DFT results

InTe in Immm, no. 71 by DFT-r2SCAN => volume per atom 30.1 Å^3/atom [experimental value: InTe (Fm-3m): volume 29.22 Å³/atom (diffraction)]
CsBe4P3 in P4/mmm, no. 123, +2% [100] uniaxial strain, lateral dimensions fixed by DD-r²SCANH => calculated minimum direct band gap 1.645 eV
Rb4GaBr5 in I4, no. 79 by TASK (remark: doubtful) => hole effective mass (harmonic mean over directions) 2.438 m_0
SrLaZnNbO6 in P1, no. 1 by DFT-HSE06 (remark: doubtful; without LO-TO splitting) => ω_max(Γ) 786 1/cm
MgCdZnTe3 in P63mc, no. 186 by r²SCAN+rVV10 => formation energy -0.67 eV per atom
Cd3ZnS2Te2 in R3m, no. 160 by DD-RSH-CAM => calculated energy band gap 1.25 eV
SrAu2AgZn2 in C2/m, no. 12 by DFT-HSE06 => calculated energy band gap 0.00 eV
In4NSb3 in Pmm2 by r²SCAN+SOC => volume per atom 29.1 Å^3/atom
Ag2PbS3 in Cmc21, no. 36 by DFT-r2SCAN => min. optical phonon freq. at Γ (imag. as negative) 22.46 1/cm
Cd3Mn2SeTe4 in I-4m2, no. 119 by LDA+U+SOC (remark: not the ground state) => maximum local spin moment 4.533 μB, largest absolute orbital contribution to an atom's magnetic moment 0.010 μB
GaAl4Sb2As3 in R3m by PET-OMat-S (machine-learned potential) => min. optical phonon freq. at Γ (imag. as negative) 39.37 1/cm
ordered InP0.4As0.6 in R3m, no. 160 by r²SCAN+rVV10 => volume per atom 27.0 Å^3/atom
RbLi2As in R-3m, no. 166 by vdW-DF2 => K0 19 GPa
Ba3SrIn4N4 in I4mm, no. 107 by DFT-r2SCAN => calculated energy band gap 0.00 eV
Mo2Ru in I4/mmm by DFT (LDA) => density of states within about 0.2 eV of the Fermi energy 1.223 states/eV per atom, mean Fermi velocity ⟨vF⟩ 4.234 10⁵ m/s
Pd5ZnSe in P4/mmm, no. 123 by DFT-HSE06 (remark: doubtful: it includes the strain energy of another functional's geometry) => formation energy -0.49 eV per atom